Simulation summary

According to optB86b-vdW, Ni2GeO4 (Fd-3m) (-2% biaxial strain in the (001) plane) has a magnetic moment per atom of 0.57 Bohr magnetons per atom.
According to PBEsol, orthorhombic CoSe2 (Pnnm, No. 58) (lattice parameters set to CoTe2 values) has a magnetic moment per atom of 0.29 Bohr magnetons per atom.
According to MS-B86bl, tetragonal Mn2IrGe (P4/mmm, No. 123) has a magnetic moment per atom of 1.72 Bohr magnetons per atom.
At the WC level, tetragonal FeCo2AlC (P4/mmm, No. 123) (ε_biax = +1% in the (100) plane) shows a magnetic moment per atom of 0.22 Bohr magnetons per atom.
At the LDA level, hexagonal Cr3N (P-6m2, No. 187) shows a magnetic moment per atom of 0.00 Bohr magnetons per atom.
According to r2SCAN+rVV10, orthorhombic Sc3CoPd2Ag3Zn3 (Imm2, No. 44) has a magnetic moment per atom of 0.10 Bohr magnetons per atom.
At the r²SCAN level, monoclinic Cs4IrO4 (C2/m, No. 12) shows a magnetic moment per atom of 0.33 Bohr magnetons per atom.
At the PBEsol level, orthorhombic Fe3Sn (Immm, No. 71) shows a magnetic moment per atom of 1.54 Bohr magnetons per atom. Experimentally, Fe3Sn (P63/mmc) has a saturation moment per atom of 1.7 μB (single crystal, 2 K, SQUID magnetometry).
At the HSE06 level, cubic TiVRhGa (F-43m, No. 216) shows a magnetic moment per atom of 0.75 Bohr magnetons per atom.
At the vdW-DF2 level, tetragonal Pt8Ni2ZnHg (I4/mmm, No. 139) shows a magnetic moment per atom of 0.25 Bohr magnetons per atom.
According to MS-PBEl, NdHI2 (P63/mmc) (+2.25% shear strain between [11-20] and [0001]) has a magnetic moment per atom of 0.75 Bohr magnetons per atom.
According to WC, monoclinic RuBr3 (C2/m, No. 12) has a magnetic moment per atom of 0.25 Bohr magnetons per atom.
At the HSE06 level, monoclinic Li4IrO4 (C2/m, No. 12) (remark: not the ground state) shows a magnetic moment per atom of 0.33 Bohr magnetons per atom.
At the PBEsol level, orthorhombic CrAu5 (Cmmm, No. 65) (ε_biax = -2.25% in the (001) plane) shows a magnetic moment per atom of 0.00 Bohr magnetons per atom.
At the HSE06 level, tetragonal Ti3Cu2Zn (P4/mmm, No. 123) shows a magnetic moment per atom of 0.54 Bohr magnetons per atom.
At the PBEsol+SOC level, tetragonal Ti2Co3Al (P4/mmm, No. 123) shows a magnetic moment per atom of 0.30 Bohr magnetons per atom.
At the SCAN+rVV10 level, Cu2CoGeSe4 (I-42m) shows a magnetic moment per atom of 0.00 Bohr magnetons per atom.
According to AM05, orthorhombic Mn2Co3Tl (Cmmm, No. 65) has a magnetic moment per atom of 1.57 Bohr magnetons per atom.
According to PBEsol, tetragonal Mn4Al3Si (P4/mmm, No. 123) has a magnetic moment per atom of 0.76 Bohr magnetons per atom.
According to PBEsol, cubic NbCoNiAl (F-43m, No. 216) (uniaxially strained by +2% along [111]) has a magnetic moment per atom of 0.00 Bohr magnetons per atom.
At the r2SCAN+rVV10 level, orthorhombic MnPbSeTe (Pmn21, No. 31) (remark: not the ground state) shows a magnetic moment per atom of 1.25 Bohr magnetons per atom.
According to vdW-DF-cx, tetragonal BaVNiP2 (I-4m2, No. 119) (+1.6% (110) biaxial strain, out-of-plane dimension fixed) has a magnetic moment per atom of 0.18 Bohr magnetons per atom.
At the r²SCAN level, MnAlF5 (Immm) (+1.6% biaxial strain in the (100) plane) shows a magnetic moment per atom of 0.71 Bohr magnetons per atom.
At the HSEsol level, Fe2Pd3Zn (P4/mmm) shows a magnetic moment per atom of 1.23 Bohr magnetons per atom.